Crystal  Symmetry  Case  Theory  Average volume per atom [A^3/atom]  experiment
FeMn  P4/mmm, tetragonal  -  MEAM (force field)  12.1  -
TiBiRu2O6  R3  -  PET-OMat-S (machine-learned potential)  12.0  -
Sn2In2Ag  I4/mmm, tetragonal  -1% uniaxial strain along [110]  DFT-LDA  23.4  -
VTaN2  P4/mmm, tetragonal  at 2.5 GPa  PET-OMAD-S (machine-learned potential)  9.5  -
Gd6Ru2Ga  Immm  -  PBE+U  26.2  -
RuHfSr2O6  C2/m, monoclinic  -  DFT (PBEsol)  12.7  -
Nb  Im-3m  -  optB88-vdW  18.1  volume 17.98 Å³/atom (diffraction)
ordered Sr0.5Ba0.5TiO3  P4/mmm, tetragonal  -  DFT (PBE)  12.7  -
InCuAg2Au  R3m, rhombohedral  -  PET-MAD-S 1.6 (machine-learned potential)  17.5  -
Pb3LaTa3O12  R3m  -  PET-OMAD-S+D3(BJ) (machine-learned potential)  13.0  -
YSi2  P6/mmm  -  DFT (r2SCAN)  19.1  volume 17.53 Å³/atom (diffraction)
In2NAs  P-4m2  at 4 GPa  TPSS  20.8  -